Computed values

[LDA] LaAgCuGe2 (I-4m2), Ag_Cu[0], pure-element reservoirs, 25-atom supercell (remark: doubtful: it includes the strain energy of another functional's geometry): formation energy = -0.19 eV
[HSE06+D3(BJ)] Hf4SnS3Se7 (P3m1), P_Se (site 1 of 7), 4.76% P doping: calculated widest gap near the Fermi level = 0.568 eV, calculated gap between filled and empty levels = 0.000 eV
[sX-LDA] HfGe (Fm-3m): calculated band gap = 0.00 eV [experimental value: HfGe (Pnma): band gap 0 eV (metallic, no gap)]
[r2SCAN] ScCoP(010) slab (Pnma), t_film = 3.7 Å: electron affinity = 3.22 eV
[MACE-MPA-0 (machine-learned potential)] ZrPtGa2 (Pnma): bulk modulus = 135 GPa
[PBEsol] PdCuO2 (R-3m): volume = 11.0 Å³ per atom
[v2-sregTM] LaYBi (I4/mmm), Zr_La, 1-in-10 replacement: density of states within about 0.4 eV of the Fermi level = 0.959 states/eV per atom
[PET-MAD-S 1.6 (machine-learned potential)] SrMgAu2Ge2(11-20) slab (P-3m1), t_film = 11.1 Å: surface energy = 0.82 J/m²
[LDA] CaRh3Ga2 (P6/mmm): density of states within about 0.4 eV of the Fermi level = 0.611 states/eV per atom
[HSE06] Hf3TiC2S2 (P3m1): density of states within about 0.4 eV of the Fermi level = 0.189 states/eV per atom
[LDA] RhCo(001) slab (P2/m), t_film = 18.9 Å: net magnetic moment = 0.93 μB per atom
[r2SCAN] MgCu5(100) slab (C2/m), t_film = 3.9 Å: work function = 4.40 eV